crystal & symmetry & case & method & remark & result & lab value \\
\hline
TiTaN2 & P-6m2 & - & MACE-MPA-0 (machine-learned potential) & - & lowest optical phonon frequency at Γ (imaginary shown as negative) 184.0 cm-1 & - \\
LuYIn$_2$O$_6$ & No. 156 & at 9 GPa & rSCAN & doubtful & hole eff. mass (directional harmonic avg.) 0.996 m_0 & - \\
ordered In$_{0.2}$Ga$_{0.4}$Al$_{0.4}$N & No. 8 & - & PET-MAD-S 1.6+D3(BJ) (machine-learned potential) & - & Debye characteristic temperature from elastic data 645.4 K & - \\
ZnCr$_2$O$_4$ & No. 141 & - & PBE & - & density ρ 5.243 g/cc; mean distance to the closest neighbouring atom 1.992 Å; cell length a 5.967 Å; lattice constant c 8.303 Å; ⟨d⟩ from the Zn site to its 4 NNs 1.987 Å & a = 5.889, c = 8.317 Å (6.9 K, synchrotron X-ray powder diffraction); ZnCr2O4 (cubic, Fd-3m): density = 5.3 g/cm³ (288 K) \\
SbP & - & freestanding sheet, in-plane ε$_{xx}$ = ε$_{yy}$ = +1.5% & r²SCAN+D3(BJ) & - & calculated electronic band gap 0.62 eV & - \\
ordered MoS$_{0.5}$Se$_{1.5}$ & No. 187 & biaxial ε$_∥$ = -0.75%, (0001) plane & GFN1-xTB (tight binding) & doubtful: it relaxed to a cell whose proportions differ from the given one's by over 8% & conduction-band effective mass 1.67 m_0 & - \\
CsNiP$_3$O$_9$ & No. 146 & - & HSE06 & - & total magnetic moment per atom 0.14 Bohr magnetons per atom & - \\
Ni2SeS & P-6m2 & - & PBE & without LO-TO splitting & ω$_{max}$(Γ) 222 cm-1 & - \\
Gd$_2$GeAs$_2$ & No. 72 & - & PBE+U & - & V/N 26.6 Å³/atom & - \\
NaBiTi$_2$O$_6$ & No. 12 & biaxial ε$_∥$ = +2%, (100) plane & r2SCAN & doubtful & hole eff. mass (directional harmonic avg.) 1.319 m_0 & - \\
NiSi & No. 225 & - & TPSS & doubtful: it includes the strain energy of another functional's geometry & energy per atom referenced to the P213 structure 494.9 meV per atom & - \\
simple cubic Sn & - & - & LDA & - & density ρ 7.261 g/cc; mean distance to the closest neighbouring atom 3.005 Å; cell length a 3.005 Å; ⟨d⟩ from the Sn site to its 6 NNs 3.005 Å & Sn (white, I41/amd): density = 7.304 g/cm³ (293.15 K) \\
Ta$_2$O$_5$ & No. 65 & uniaxially strained by -0.8% along [001] & PBE & - & cell length a 3.875 Å; lattice constant b 13.15 Å; lattice constant c 3.860 Å; density ρ 7.462 g/cc; mean distance to the closest neighbouring atom 1.945 Å; min. O–1NN distance 1.916 Å & unstrained Ta2O5 (rhombic): density = 8.2 g/cm³ \\
Na$_3$NbO$_8$ & No. 121 & - & PBEsol & doubtful & lattice constant c 7.755 Å & - \\
CdGePBi & No. 160 & - & PBEsol & - & calculated electronic band gap 0.00 eV & - \\
rock-salt TaC & Fm-3m & -1% uniaxial strain along [111] & LDA & - & calculated electronic band gap 0.00 eV & - \\
ordered K$_{0.5}$Li$_{0.5}$NbO$_3$ & No. 146 & - & WC & - & conduction-band effective mass 1.18 m_0 & - \\
Si$_7$C & No. 12 & +2.25% (001) biaxial strain, out-of-plane dimension fixed & MACE-MPA-0 (machine-learned potential) & - & strain energy E$_s$ 9.636 meV per atom; average in-plane stress (σ$_{xx}$ + σ$_{yy}$)/2 (tensile > 0) 3.710 GPa & - \\
LiMgPt$_4$ & No. 174 & - & PBE & - & V/N 15.2 Å³/atom & - \\
Ag2SeTe & R-3m & - & PBEsol & - & density ρ 8.129 g/cc; mean distance to the closest neighbouring atom 2.753 Å; cell length a 3.926 Å; lattice constant c 19.39 Å; ⟨d⟩ from the Te site to its 6 NNs 2.850 Å & - \\
ScIn2AlN4 & P4mm & +2.4% uniaxial strain along [110] & PBE & - & strain energy E$_s$ 3.947 meV per atom; axial stress under uniaxial loading (tensile positive) 4.471 GPa & - \\
Cr$_3$Ru$_3$P$_2$ & No. 6 & +2% (010) biaxial strain, out-of-plane dimension fixed & PET-MAD-S 1.6 (machine-learned potential) & - & strain energy E$_s$ 18.70 meV per atom; average in-plane stress (σ$_{xx}$ + σ$_{yy}$)/2 (tensile > 0) 11.42 GPa & - \\
ordered Ge$_{0.375}$Si$_{0.625}$ & No. 38 & uniaxially strained by -1.6% along [010] & LDA & without LO-TO splitting & ω$_{max}$(Γ) 484 cm-1 & - \\
TiNbN$_2$ & No. 141 & - & LDA & - & formation energy from the elements -1.77 eV atom⁻¹ & - \\
Y$_2$PtZn & No. 123 & biaxial ε$_∥$ = +1%, (001) plane & PBE & - & lowest optical phonon frequency at Γ (imaginary shown as negative) 78.67 cm-1 & - \\
CdI2-type MgBr$_2$ & No. 164 & biaxial ε$_∥$ = -1%, (0001) plane & PBE+D3(BJ) & - & calculated minimum vertical band gap 4.517 eV & unstrained MgBr2 (P-3m1): band gap = 8.2 eV \\
ZnSiN$_2$ & No. 187 & - & PET-OMAD-S (machine-learned potential) & - & lowest optical phonon frequency at Γ (imaginary shown as negative) -395.9 cm-1 & - \\
LaHg$_2$ & No. 191 & using the LaGa$_2$ cell parameters & PBEsol & - & lowest optical phonon frequency at Γ (imaginary shown as negative) -84.22 cm-1 & - \\
ordered W$_{0.5}$Mo$_{0.5}$ & No. 25 & uniaxially strained by -1.2% along [010] & PET-OMAD-S (machine-learned potential) & - & V/N 15.5 Å³/atom & - \\
ordered Si$_{0.5}$Ge$_{0.5}$ & No. 51 & uniaxially strained by +1.2% along [001] & rSCAN & doubtful: it includes the strain energy of another functional's geometry & strain energy E$_s$ 2.800 meV per atom & - \\
gamma-Ni$_2$SiO$_4$ & - & biaxial ε$_∥$ = -1.2%, (111) plane & PBEsol & - & calculated electronic band gap 0.75 eV & - \\
In5PAs2Sb2 & Imm2 & +3% biaxial strain in the (001) plane & PBE & - & strain energy E$_s$ 10.56 meV per atom; average in-plane stress (σ$_{xx}$ + σ$_{yy}$)/2 (tensile > 0) 1.736 GPa & - \\